crystal	space group	case	measured	functional	remark	result
MgAl2O4 spinel	Fd-3m	-	a = 8.08 Å (fcc, 298 K), density 3.6 g/cm³	r2SCAN	-	cell parameter a 8.084 Å; calculated density 3.577 g cm⁻³; avg. NN distance r_NN 1.921 Å; d_min(Al–any atom) 1.918 Å
LiLuC₂O₆	R3̄, #148	-	-	r2SCAN	-	cell parameter a 4.798 Å; c lattice constant 15.62 Å; calculated density 4.831 g cm⁻³; avg. NN distance r_NN 1.469 Å; shortest Li nearest-neighbour distance 2.176 Å; largest Li–ligand distance in the first coordination shell 2.176 Å
CaMnCr₄Se₈	F4̄3m, #216	-	-	HSE06	-	cell parameter a 10.89 Å; calculated density 4.805 g cm⁻³; avg. NN distance r_NN 2.565 Å; shortest Ca nearest-neighbour distance 2.706 Å; largest Ca–ligand distance in the first coordination shell 2.706 Å
tetragonal SrHfO₃	-	+1% biaxial strain parallel to (001)	unstrained SrHfO3 (orthorhombic perovskite, Pnma): density 7.6 g/cm³	r2SCAN	-	cell parameter a 5.800 Å; c lattice constant 8.254 Å; calculated density 7.513 g cm⁻³; avg. NN distance r_NN 2.189 Å; shortest Hf nearest-neighbour distance 2.063 Å; largest Hf–ligand distance in the first coordination shell 2.093 Å
MgCa₂F₆	P3̄1m, #162	+1.5% strain applied along the [0001] axis	-	r2SCAN	-	cell parameter a 5.599 Å; c lattice constant 4.471 Å; calculated density 2.988 g cm⁻³; avg. NN distance r_NN 2.084 Å; shortest F nearest-neighbour distance 2.035 Å; largest F–ligand distance in the first coordination shell 2.256 Å
Tl₂At₃	I4₁/amd, #141	-	-	PBEsol	-	cell parameter a 6.653 Å; c lattice constant 17.82 Å; calculated density 8.750 g cm⁻³; avg. NN distance r_NN 3.408 Å
Mg₂CdP₂	P3m1, #156	-	-	r2SCAN	-	cell parameter a 4.157 Å; c lattice constant 6.652 Å; calculated density 3.720 g cm⁻³; avg. NN distance r_NN 2.616 Å
BaSr₂Zn	P4/mmm, #123	-	-	PBEsol	-	cell parameter a 3.955 Å; c lattice constant 10.40 Å; calculated density 3.856 g cm⁻³; avg. NN distance r_NN 3.493 Å
LuZrTi2P2	I4mm	+0.75% biaxial strain in the (001) plane	-	r2SCAN	-	cell parameter a 3.774 Å; c lattice constant 14.55 Å; calculated density 6.795 g cm⁻³; avg. NN distance r_NN 2.678 Å; shortest Ti nearest-neighbour distance 2.625 Å; largest Ti–ligand distance in the first coordination shell 2.668 Å
TaPd	P4/nmm, #129	-3% biaxial strain parallel to (001)	-	r2SCAN	-	cell parameter a 3.189 Å; c lattice constant 6.329 Å; calculated density 14.83 g cm⁻³; avg. NN distance r_NN 2.666 Å; shortest Pd nearest-neighbour distance 2.666 Å; largest Pd–ligand distance in the first coordination shell 3.236 Å
ordered In₀.₅Ga₀.₅AlO₃	R3̄, #148	+0.5% strain applied along the [0001] axis	-	r2SCAN	-	cell parameter a 5.077 Å; c lattice constant 14.16 Å; calculated density 5.271 g cm⁻³; avg. NN distance r_NN 1.902 Å; shortest Al nearest-neighbour distance 1.858 Å; largest Al–ligand distance in the first coordination shell 2.035 Å
graphite (C)	P6₃/mmc, #194	+2% strain applied along the [11̄00] axis	unstrained C (graphite 2H, P63/mmc): a = 2.464, c = 6.736 Å; unstrained C (hexagonal diamond (lonsdaleite, 2H), P63/mmc): density 3.52 g/cm³ (theoretical density from lattice constants)	r2SCAN+rVV10	-	cell parameter a 2.490 Å; c lattice constant 6.686 Å; calculated density 2.248 g cm⁻³; avg. NN distance r_NN 1.423 Å; shortest C nearest-neighbour distance 1.423 Å; largest C–ligand distance in the first coordination shell 1.442 Å
CsZnP	P6̄m2, #187	-	-	r2SCAN	-	cell parameter a 4.095 Å; c lattice constant 5.836 Å; calculated density 4.492 g cm⁻³; avg. NN distance r_NN 2.828 Å
NaBC	P6₃/mmc, #194	-	-	HSE06	-	cell parameter a 2.799 Å; c lattice constant 8.355 Å; calculated density 2.684 g cm⁻³; avg. NN distance r_NN 1.957 Å
Ba₃PtO₄	I4/mmm, #139	-	-	r2SCAN	-	cell parameter a 6.400 Å; c lattice constant 7.114 Å; calculated density 7.650 g cm⁻³; avg. NN distance r_NN 2.309 Å; shortest Pt nearest-neighbour distance 2.043 Å; largest Pt–ligand distance in the first coordination shell 2.043 Å
ordered Sn₀.₂₅Si₀.₁₂₅Ge₀.₆₂₅	Cm, #8	+1% biaxial strain parallel to (001)	-	r2SCAN	-	cell parameter a 13.86 Å; unit-cell parameter b 4.187 Å; c lattice constant 7.161 Å; calculated density 5.107 g cm⁻³; avg. NN distance r_NN 2.493 Å; shortest Sn nearest-neighbour distance 2.623 Å
LaHI₂	P6₃/mmc, #194	-	-	rVV10	-	cell parameter a 4.245 Å; c lattice constant 15.46 Å; calculated density 5.419 g cm⁻³; avg. NN distance r_NN 2.876 Å
Au₂AgZn	Pm, #6	-	-	PBEsol	-	cell parameter a 2.857 Å; unit-cell parameter b 4.294 Å; c lattice constant 5.447 Å; calculated density 14.55 g cm⁻³; avg. NN distance r_NN 2.657 Å; cell angle beta (conventional cell) 104.4 °
YAg₂In	Fm3̄m, #225	-	a = 6.914 Å (diffraction)	r2SCAN	-	cell parameter a 6.953 Å; calculated density 8.290 g cm⁻³; avg. NN distance r_NN 3.011 Å
ordered Sc₀.₂In₀.₆Al₀.₂N	R3m, #160	-	-	HSE06	-	cell parameter a 3.421 Å; c lattice constant 42.11 Å; calculated density 5.676 g cm⁻³; avg. NN distance r_NN 2.060 Å
Ca₂PtP	Amm2, #38	-	-	r2SCAN	-	cell parameter a 4.323 Å; unit-cell parameter b 4.326 Å; c lattice constant 9.818 Å; calculated density 5.539 g cm⁻³; avg. NN distance r_NN 2.649 Å
YbHgSn	P6₃mc, #186	-	-	r2SCAN	doubtful: two programs disagree under PBEsol	cell parameter a 4.824 Å; c lattice constant 7.661 Å
Ba₄Hf₃O₁₀	I4/mmm, #139	-	-	HSE06	-	cell parameter a 4.174 Å; c lattice constant 30.11 Å; calculated density 7.880 g cm⁻³; avg. NN distance r_NN 2.250 Å; shortest O nearest-neighbour distance 2.072 Å; largest O–ligand distance in the first coordination shell 2.114 Å
ordered Hf₀.₅Zr₁.₅Pd	P4mm, #99	-	-	r2SCAN	-	cell parameter a 3.317 Å; c lattice constant 10.82 Å; calculated density 9.280 g cm⁻³; avg. NN distance r_NN 2.888 Å; average distance between Hf and its 14 nearest neighbours 3.151 Å